Computed values

Compound	Symmetry	Theory	Remark	Energy of formation [eV per atom]	lab value
HfMoZr6O16	I222	DFT-LDA	doubtful: it includes the strain energy of another functional's geometry	-3.60	-
hexagonal CsBr	P63/mmc, #194	rMS-RPBEl	doubtful: it includes the strain energy of another functional's geometry	-1.80	CsBr (cubic, Pm-3m): formation enthalpy = -405.4 kJ/mol, or -2.101 eV/atom (298 K)
TlCuS	P4/nmm	DFT-LDA	-	-0.30	formation enthalpy = -88.31 kJ/mol (298 K, EMF of cells with a Cu+ solid electrolyte)
orthorhombic Cd7PbS8	Amm2, #38	DFT (PBEsol)	-	-0.58	-
tetragonal AuZr3	P4/mmm, #123	PET-OMAD-S (machine-learned potential)	-	-0.30	-
triclinic VNbS6	P-1, #2	vdW-DF2	doubtful: it includes the strain energy of another functional's geometry	-0.82	-
orthorhombic Pb3S2Se	Immm, #71	SevenNet-0 (machine-learned potential)	-	-0.55	-
VNi2Ga	P4/mmm	PET-OMat-S (machine-learned potential)	-	-0.26	-